{"formula": "FeSeS", "sg": "P2/m", "case": "1 + 1 superlattice", "xc": "GW (G₀W₀@PBE)", "calculated VBM–CBM gap [eV]": 0.5}
{"formula": "CsCuS2", "sg": "Cmcm", "xc": "r2SCAN", "calculated VBM–CBM gap [eV]": 1.1}
{"formula": "PtO2", "case": "sheet, two layers, parallel, O over O", "xc": "HSE06@PBE", "calculated VBM–CBM gap [eV]": 3.1}
{"formula": "ordered Al0.5Ga0.5N", "sg": "P3m1", "case": "1 + 1 superlattice", "xc": "PBE", "calculated VBM–CBM gap [eV]": 2.7}
{"formula": "GeBi2Te4", "case": "sheet, two layers, parallel, Te over Te", "xc": "rev-vdW-DF2", "calculated VBM–CBM gap [eV]": 0.9}
{"formula": "ordered Zn0.5Hg0.5S", "sg": "Pmn21", "xc": "PW91", "calculated VBM–CBM gap [eV]": 0.6}
{"formula": "TiSnO4", "sg": "P-421m", "case": "4 + 4 superlattice", "xc": "LDA", "calculated VBM–CBM gap [eV]": 1.9}
{"formula": "anatase (TiO2)", "xc": "GW (G₀W₀@PBE)", "calculated VBM–CBM gap [eV]": 3.6, "measured": "band gap 3.2 eV (anatase, bulk)"}
{"formula": "4H-ZnS", "sg": "P63mc", "xc": "PBEsol+D3(BJ)", "calculated VBM–CBM gap [eV]": 2.1, "measured": "band gap 3.85 eV (4H)"}
{"formula": "Ge", "xc": "HSE06", "calculated VBM–CBM gap [eV]": 0.3}
{"formula": "TlGaSeTe", "case": "sheet, two layers, turned 180°, Te over Ga", "xc": "LDA", "calculated VBM–CBM gap [eV]": 0.0}
{"formula": "HgZnSeTe", "sg": "Pmm2", "xc": "RPBE", "calculated VBM–CBM gap [eV]": 0.0}
{"formula": "Hf2S2TeSe", "sg": "Cm", "case": "1 + 1 superlattice", "xc": "LDA", "calculated VBM–CBM gap [eV]": 0.0}
{"formula": "GaZnSb", "sg": "F-43m", "xc": "PBEsol", "calculated VBM–CBM gap [eV]": 0.0}
{"formula": "ordered W0.5Mo0.5S2", "sg": "P-6m2", "xc": "HSE06@PBE", "calculated VBM–CBM gap [eV]": 1.3, "measured": "W0.5Mo0.5S2 (alloy, P63/mmc): band gap 1.4 eV (photoluminescence at ambient conditions)"}
{"formula": "InGaN2", "sg": "P3m1", "xc": "r2SCAN", "calculated VBM–CBM gap [eV]": 0.7, "measured": "In0.5Ga0.5N (alloy, wurtzite, P63mc): band gap 1.75 eV (film, 295 K, optical absorption)"}
{"formula": "NbO2F", "sg": "P4/mmm", "xc": "GW (G₀W₀@PBE)", "calculated VBM–CBM gap [eV]": 2.1, "measured": "NbO2F (ReO3 type, Pm-3m): optical gap 3.1 eV (diffuse reflectance)"}
{"formula": "MoS2", "case": "sheet, two layers, turned 180°, S over Mo", "xc": "HSE06", "calculated VBM–CBM gap [eV]": 1.8}
{"formula": "HfTiZr2N4", "sg": "P-6m2", "case": "2 + 2 superlattice", "xc": "PBE", "calculated VBM–CBM gap [eV]": 0.0}
{"formula": "In2AlGaO6", "sg": "P-6m2", "case": "1 + 1 superlattice", "xc": "HSE06@PBE", "calculated VBM–CBM gap [eV]": 3.4}
{"formula": "Mo", "sg": "Im-3m", "xc": "r2SCAN", "calculated VBM–CBM gap [eV]": 0.0, "measured": "band gap 0 eV (a metal, no gap)"}
{"formula": "LiMg", "sg": "P-3m1", "case": "4 + 4 superlattice", "xc": "PBE", "calculated VBM–CBM gap [eV]": 0.0}
{"formula": "WSe2", "case": "sheet, two layers, turned 180°, Se over Se", "xc": "LDA", "calculated VBM–CBM gap [eV]": 1.5}
{"formula": "CdHgO2", "sg": "P4/mmm", "case": "1 + 1 superlattice", "xc": "PBE", "calculated VBM–CBM gap [eV]": 0.0}
{"formula": "AuCuSn", "sg": "I4/mmm", "xc": "PBEsol", "calculated VBM–CBM gap [eV]": 0.0}
{"formula": "GaAlAsP", "sg": "Pm", "case": "3 + 3 superlattice", "xc": "HSE06", "calculated VBM–CBM gap [eV]": 2.0}
{"formula": "Bi2Te3", "case": "sheet, two layers, parallel, Te over Bi", "xc": "HSE06", "calculated VBM–CBM gap [eV]": 1.0}
{"formula": "ordered In0.5Al0.5Sb", "sg": "R3m", "xc": "SCAN", "calculated VBM–CBM gap [eV]": 0.5}
{"formula": "Ga2ScAlAs4", "sg": "Pm", "case": "1 + 1 superlattice", "xc": "HSE06", "calculated VBM–CBM gap [eV]": 1.4}
{"formula": "BaLaSi4", "sg": "P6/mmm", "xc": "PBEsol", "calculated VBM–CBM gap [eV]": 0.0}
{"formula": "MoSTe", "case": "sheet", "xc": "LDA", "calculated VBM–CBM gap [eV]": 1.1}
{"formula": "LaYLuAlO6", "sg": "R3", "case": "1 + 1 superlattice", "xc": "HSE06@PBE", "calculated VBM–CBM gap [eV]": 5.9}